DFT results

| formula | symmetry | system | functional | remark | cell volume per atom [Å³/atom] | measured |
|---|---|---|---|---|---|---|
| In$_{4}$ISe$_{2}$S | Cm | - | PBE | - | 33 | - |
| Mn2Fe3Ni5 | P2/m | +3% biaxial strain in the (001) plane | MEAM (force field) | doubtful: it relaxed to a cell whose proportions differ from the given one's by over 8% | 12 | - |
| HgZnTe$_{2}$ | R3m | (0001) in-plane biaxial strain of -1.2% | Stillinger-Weber (force field) | - | 30 | - |
| SiGe$_{11}$ | P3m1 | +1.5% uniaxial deformation along [11-20] | PET-OMat-S (machine-learned potential) | - | 24 | - |
| GeHfO$_{4}$ | Cmmm | - | MACE-MPA-0 (machine-learned potential) | - | 11 | GeHfO4 (I41/a): volume 10.34 Å³/atom (diffraction) |
| Sr$_{4}$As$_{2}$O | I4/mmm | +1.5% uniaxial deformation along [110] | PET-OMAD-S (machine-learned potential) | - | 27 | - |
| CaCuP | P6$_{3}$/mmc | - | PET-OMAD-S (machine-learned potential) | - | 18 | - |
| Pb$_{4}$S$_{3}$Se | Pmmm | (001) in-plane biaxial strain of -1.2% | PBEsol | - | 26 | - |
| Ag$_{2}$CuSn | Pm | - | r2SCAN+D3(BJ) | - | 17 | - |
| TaWMo$_{2}$ | P2/m | (001) in-plane biaxial strain of +2% | SevenNet-l3i5 (machine-learned potential) | - | 17 | - |
| Pb$_{2}$SSe | P4/nmm | - | r2SCAN+rVV10 | - | 28 | - |
| ScGaAl$_{2}$N$_{4}$ | Pm | (010) in-plane biaxial strain of +3% | PET-MAD-S 1.6 (machine-learned potential) | - | 12 | - |
| La$_{2}$Au$_{2}$SnAs | P-6m2 | (0001) in-plane biaxial strain of -2% | CHGNet 0.3.0 (machine-learned potential) | - | 25 | - |
| NaCl-type CdTe | - | - | MACE-MPA-0 (machine-learned potential) | - | 29 | CdTe (F-43m): volume 34.01 Å³/atom (diffraction) |
| rock-salt SnSe | Fm-3m | -1.2% biaxial strain in the (110) plane | PBE | - | 27 | unstrained SnSe (Fm-3m): volume 27.27 Å³/atom (diffraction) |
| AgIn | P4/mmm | (110) in-plane biaxial strain of +1% | PBEsol | - | 20 | - |